Simulation summary

| Crystal | Symmetry | Case | Method | Formation energy per atom [eV per atom] | expt. |
|---|---|---|---|---|---|
| Fe8V7O24 | P1 | - | r2SCAN+U | -2.04 | - |
| MnFeTe2 | Pmma | - | r2SCAN+rVV10 | -0.22 | - |
| ScCoCu2O5 | No. 64 | - | r2SCAN+U | -1.76 | - |
| SrZrO3 | Imma | - | r2SCAN meta-GGA | -3.59 | SrZrO3 (orthorhombic perovskite, Pnma): formation enthalpy -1768 kJ/mol (powder, 298.15 K, emf third-law analysis combined with binary oxide data) |
| YGe3N5 | No. 187 | - | r2SCAN meta-GGA | -0.31 | - |
| Zr2CN4 | No. 194 | - | r2SCAN meta-GGA | -1.28 | - |
| Cr3CoTe6 | No. 163 | - | r2SCAN meta-GGA | -0.31 | - |
| PdCuO2 | No. 53 | - | r2SCAN+U | -0.77 | - |
| CrInBa2N4 | No. 12 | - | r2SCAN meta-GGA | -0.69 | - |
| TaGaO2 | No. 63 | - | r2SCAN meta-GGA | -2.03 | - |
| Bi2SrBaOSe4 | No. 11 | - | r2SCAN meta-GGA | -1.49 | - |
| orthorhombic Fe3B | - | - | r2SCAN meta-GGA | -0.16 | - |
| Be7Zn7Se10S4 | No. 143 | - | r2SCAN meta-GGA | -0.93 | - |
| cation-ordered orthorhombic TiZnN2 | - | - | r2SCAN meta-GGA | -1.06 | - |
| ReSi18(NH)9(NH2)N20 | P1 | - | r2SCAN meta-GGA | -0.93 | - |
| Co3CuO4 | No. 11 | - | r2SCAN+U | -1.10 | - |
| Ca5GeP2 | No. 63 | - | r2SCAN meta-GGA | -1.08 | - |
| GaZrSi2 | No. 51 | - | r2SCAN meta-GGA | -0.46 | - |
| Nb2SiO7 | No. 63 | non-spin-polarized | r2SCAN+rVV10 | -2.88 | - |
| Mn2InTiTe5 | P3m1 | - | r2SCAN+rVV10 | -0.53 | - |
| V2SiSe5 | Cm | - | r2SCAN+rVV10 | -0.78 | - |
| Ta2MgO5 | No. 12 | - | r2SCAN meta-GGA | -2.80 | - |
| IrHfSiTe6 | No. 166 | - | r2SCAN+rVV10 | -0.42 | - |
| TiCa3O5 | No. 12 | - | r2SCAN meta-GGA | -3.26 | - |